Calculated properties

Ni4P3S5 [R3, #146] by DFT-r2SCAN -> calculated E_gap 0.00 eV
MoYN2 [Pnma, #62] by DFT-r2SCAN -> r2SCAN BTE mean free path Λ50 at 50% thermal conductivity accumulation at 300 K 61.4 nm, proportion of heat-carrying phonon scattering due to four-phonon interactions in an r2SCAN BTE calculation at 300 K 2.0 %
SnZrSe4 [P-3m1, #164] by r2SCAN+rVV10 -> average volume per atom 26.0 Å3/atom
CsHgBr3 [P3121] by r2SCAN, static, by perturbation theory -> static SHG d_max (parallel polarizations) 0.04 pm/V, powder-averaged static SHG coefficient 0.03 pm/V
Al2Ti5C2N [R-3m, #166] by DFT-r2SCAN -> phonon-limited resistivity at 300 K along the most conductive direction (r2SCAN, with any spin-orbit correction) 22.21 micro-ohm cm
TiCrIr2B2 [P-62m] by DFT-r2SCAN -> density 12.41 g/cm3, formation energy with respect to competing phases 46 meV/atom, cohesive energy (E_coh) 6.46 eV/atom, DOS at the Fermi level 0.31 per eV per atom
AlTa2O6 [Cmmm] by r2SCAN0 -> calculated E_gap 2.25 eV
FeB-type HfSi [Pnma, #62] by DFT-r2SCAN -> enthalpy of formation -0.86 eV/atom [observed: formation enthalpy = -34 kcal/mol (298 K, listed as formation energy)]
In2Ag2TeS3 (20-1) surface [C2, #5] by r2SCAN+rVV10 -> specific surface energy 0.48 J/m^2
Zr4YO9 [P1, #1] by DFT-r2SCAN -> calculated Kane energy at the minimum direct band gap 0.06 eV
ScPrO3 (121) surface [Pnma, #62] by DFT-r2SCAN (remark: 4f levels left out) -> E_vac − E_VBM 6.14 eV
Ni6LiSi4 [P-6m2, #187] by DFT-r2SCAN -> phonon contribution to the resistivity at T = 300 K along the best-conducting axis 19.88 micro-ohm cm
ScGaO3 [Pnma] by strained cells' levels (r2SCAN, without spin-orbit coupling) -> CBM deformation potential E_def 4.4 eV
Fe5GaAl4 [P4/mmm] by DFT-r2SCAN -> avg. imaginary dielectric constant from band-to-band transitions (800–2500 nm) 39.3, volume-normalized absorption cross-section of a small spherical particle in water, averaged over λ = 700–1350 nm 4.3 μm² per μm³, volume-normalized absorption cross-section of a small spherical particle in water, averaged over λ = 400–700 nm 13.0 μm² per μm³
CoFe4Ge [P4/mmm, #123] by DFT-r2SCAN -> enthalpy of formation -0.02 eV/atom
La3SnS6 [Cm], carriers: holes by HSE06 with spin-orbit coupling where it matters, averaged at 300 K -> average effective mass of holes with the HSE06 hybrid functional 2.73 m_e
geikielite (TiMgO3) [R-3, #148] by full matrix elements in PBEsol, on HSE06's bands -> μp (full-matrix-element calculation) 3 cm²/(V s)
CdBaSbF [P4/nmm, #129] by DFT-r2SCAN -> clamped-ion permittivity ε∞ computed with the r2SCAN functional 8.01
Al2Sr2O5 [Pbca, #61] by DFT-r2SCAN -> enthalpy of formation -3.24 eV/atom
LaNi2In2 [C2/m] by DFT-r2SCAN -> electrical resistivity due to phonon scattering at 300 K in the direction of highest conductivity, calculated with r²SCAN 20.59 micro-ohm cm
ScAl3N4 [Pmn21] by DFT-r2SCAN -> enthalpy of formation -1.66 eV/atom
Sc4C2S [Cmcm, #63] by DFT-r2SCAN -> enthalpy of formation -1.09 eV/atom
Bi3GaO6 [Cmc21] by DFT-HSE06 -> enthalpy of formation -1.27 eV/atom
ScInTe3 [R3m], temperature: 600, bands: hse06, carriers: electrons, doping: 19 by AMSET without the carriers' screening of phonons (r2SCAN's bands fitted to HSE06's, with spin-orbit coupling) -> S (AMSET, ne = 10¹⁹ cm⁻³, T = 600 K) -397 μV/K, maximum n-type power factor at 600 K (AMSET) 17.6 μW/(cm K²), peak n-type thermoelectric power factor S²σ at 600 K along the most favorable axis, from AMSET 18.6 μW/(cm K²), best-to-worst-axis S²σ ratio at 600 K from AMSET, at the electron concentration that maximizes the best-axis S²σ 1.2, peak dimensionless figure of merit for electron carriers at 600 K with an assumed phonon thermal conductivity κph 0.72
CrTiTaO6 [P42nm] by DFT-r2SCAN -> density 6.50 g/cm3, formation energy with respect to competing phases 1 meV/atom, cohesive energy (E_coh) 6.68 eV/atom
ilmenite-type ZnSiO3 [R-3] by DFT-r2SCAN -> κ_lat along the highest-conductivity axis (T = 300 K, r²SCAN) 14.60 W/(m K)
Ba3BO3As [P63/mmc, #194] by Boltzmann equation in r2SCAN -> relative coherence contribution to the lattice thermal conductivity at 300 K (r2SCAN) 8.00 %, average frequency-normalised phonon broadening at 300 K at the r2SCAN level 3.5 %
KSbO3-type Ru3Bi3O11 by DFT-r2SCAN (remark: the magnetic order is undecided) -> largest local moment 0.71 Bohr magnetons, saturation magnetic polarisation Js 0.04 T, modulus of the electron spin polarization P(EF) 41 %, energetic preference for ferromagnetism over the lowest-lying alternative ordering -29 meV per magnetic atom
baddeleyite (ZrO2) by r2SCANh -> average volume per atom 11.7 Å3/atom [observed: volume = 11.88 Å³/atom (diffraction)]
Sc2RuSi2 [C2/m], spin-orbit: if heavy by DFT-r2SCAN -> ωln 22.1 meV, r2SCAN London penetration depth λL in the clean limit, including any SOC correction 115 nm, clean-limit coherence length (r2SCAN, with any SOC correction) 375 nm, λ × mean-squared phonon energy from r2SCAN (SOC correction included, if any) 302 meV²
ScTlS2 [P63/mmc, #194] by r2SCAN+rVV10 -> highest AO figure of merit for longitudinal acoustic waves 34.71 10⁻¹⁵ s³/kg, maximum Brillouin figure of merit n⁷p²/(ρv) 1832 10⁻⁹ m² s/kg, dn_avg/dP 21.92 10⁻³ per GPa, highest photoelastic stress coefficient 13.66 per TPa
Sm3GaO6 [Cmc21], element: O, site: O4 by BSE on r2SCAN -> Bethe-Salpeter exciton binding energy Eb of the first O 1s absorption peak 0.5 eV, O K-edge linear dichroism 1.16 Mb